| formula | space group | system | theory | remark | result | measured |
|---|---|---|---|---|---|---|
| Hf₂PtNiGe₂ | No. 115 | (001) biaxial strain, ε = +1% | PET-MAD-S 1.6 (machine-learned potential) | - | mean atomic volume 18.0 A^3/atom | - |
| Mg₂ZnO₃ | No. 164 | - | LDA | - | mh* (harmonic average over directions) 1.074 mₑ | - |
| CaLaAuSi₃ | No. 38 | under biaxial strain of -2.25% in the (001) plane, other dimensions fixed | PBE | doubtful | average DOS within approximately ±0.4 eV of the Fermi level 0.415 states/eV per atom | - |
| Hg2SeTe | R3m | - | CHGNet 0.3.0 (machine-learned potential) | - | lowest zone-center optical phonon frequency (negative if imaginary) 10.85 cm^-1 | - |
| Mo₄S₆SeTe | No. 6 | P = 8 GPa | GFN1-xTB (tight binding) | - | mh* (harmonic average over directions) 0.889 mₑ | - |
| dipalladium silicide (Pd₂Si) | No. 225 | (001) biaxial strain, ε = +1.5% | PBEsol | without LO-TO splitting | highest Γ-point phonon frequency 323 cm^-1 | - |
| NiPb₂ | No. 58 | - | PBE | without LO-TO splitting | highest Γ-point phonon frequency 187 cm^-1 | - |
| InAlO₃ | No. 155 | (0001) biaxial strain, ε = -1.5% | PBEsol | - | computed smallest direct gap 3.010 eV | - |
| MnFeAs | No. 189 | - | r2SCAN | - | average DOS within approximately ±0.2 eV of the Fermi level 0.369 states/eV per atom; DOS spin polarization near EF 39.44 %; maximum atom-resolved spin moment 3.489 μB | MnFeAs (Cu2Sb type, P4/nmm): ordered moment 3.6 μB (for Mn, M(II) site, mainly Mn) |
| TaSF₂ | No. 123 | (001) biaxial strain, ε = +2% | PET-MAD-S 1.6 (machine-learned potential) | - | E(ε) − E(0) 12.34 meV/atom; direction-averaged in-plane stress σip (positive for tension) 4.906 GPa | - |
| SiGe | No. 6 | (001) biaxial strain, ε = -1% | HSE06@PBE | - | computed band-gap energy 0.88 eV | Si0.5Ge0.5 (alloy, amorphous): optical gap 1.45 eV (film, hydrogenated a-Si,Ge:H, about 50 at.% Ge, glow discharge, Tauc plot) |
| CdZn2S3 | P3m1 | -1.6% biaxial strain in the (0001) plane | PBEsol | - | computed smallest direct gap 1.334 eV | - |
| Na6FeO4 | P63mc | - | PBE+U | - | net magnetic moment μ 0.00 μB per atom | - |
| InSbTe₃ | - | 2D form | r2SCAN | - | vacuum work function 5.15 eV | - |
| HfTi₅N₆ | No. 10 | (001) biaxial strain, ε = -3.6% | PET-OMat-S (machine-learned potential) | - | mean atomic volume 9.6 A^3/atom | - |
| HfTiSiGe | No. 6 | - | r2SCAN | - | mean atomic volume 16.5 A^3/atom | - |
| AlB2-type YB2 | P6/mmm | +1% biaxial strain in the (0001) plane | PET-MAD-S 1.6 (machine-learned potential) | - | lowest zone-center optical phonon frequency (negative if imaginary) 324.4 cm^-1 | - |
| beryllium (Be) | No. 194 | - | PBEsol | - | mean atomic volume 7.9 A^3/atom | volume 8.11 Å³/atom (diffraction) |
| ferroelectric sodium nitrite | - | -0.8% [010] uniaxial strain | PBE | - | lowest zone-center optical phonon frequency (negative if imaginary) 130.2 cm^-1 | - |
| ScB₅P₆ | No. 189 | - | PBE+D3(BJ) | - | mean atomic volume 15.5 A^3/atom | - |
| HfNb₅ | No. 10 | - | PBEsol | - | average DOS within approximately ±0.2 eV of the Fermi level 1.435 states/eV per atom | - |
| In₃BN₄ | No. 156 | - | LAK | - | CBM effective mass 0.08 mₑ | - |
| IrPt | No. 166 | - | LDA | - | volumetric mass density 22.50 g/cm3; mean NN distance 2.713 Å; cell parameter a 2.734 Å; unit-cell edge length c 13.24 Å; average Pt-site bond length (12 nearest neighbors) 2.724 Å | - |
| TiMo3C4 | C2/m | - | PET-OMAD-S (machine-learned potential) | - | mean atomic volume 10.1 A^3/atom | - |
| Li3AlN2 | I41/amd | - | PBEsol | without LO-TO splitting | highest Γ-point phonon frequency 975 cm^-1 | - |
| ReNiAs | No. 216 | - | MACE-MPA-0 (machine-learned potential) | without LO-TO splitting | highest Γ-point phonon frequency 172 cm^-1 | - |
| LaYAl₂O₆ | No. 164 | - | MACE-MPA-0 (machine-learned potential) | - | incompressibility 148 GPa | - |
| VPt₂Si₃ | No. 26 | - | MACE-MPA-0 (machine-learned potential) | without LO-TO splitting | highest Γ-point phonon frequency 355 cm^-1 | - |
| CaLaScO₄ | No. 107 | - | SevenNet-l3i5 (machine-learned potential) | - | mean atomic volume 15.3 A^3/atom | - |
| NbSSe | No. 160 | (0001) biaxial strain, ε = +0.8% | PBE+D3(BJ) | - | average DOS within approximately ±0.2 eV of the Fermi level 0.911 states/eV per atom; mean magnitude of the group velocity on the Fermi surface 2.260 10⁵ m/s; E(ε) − E(0) 1.576 meV/atom; direction-averaged in-plane stress σip (positive for tension) 1.713 GPa | - |
| B₃InP₄ | No. 115 | - | PBEsol | - | incompressibility 130 GPa | - |
| Li₂AgCl₃ | No. 71 | (100) biaxial strain, ε = +1.6% | MACE-MPA-0+D3(BJ) (machine-learned potential) | - | mean atomic volume 18.5 A^3/atom | - |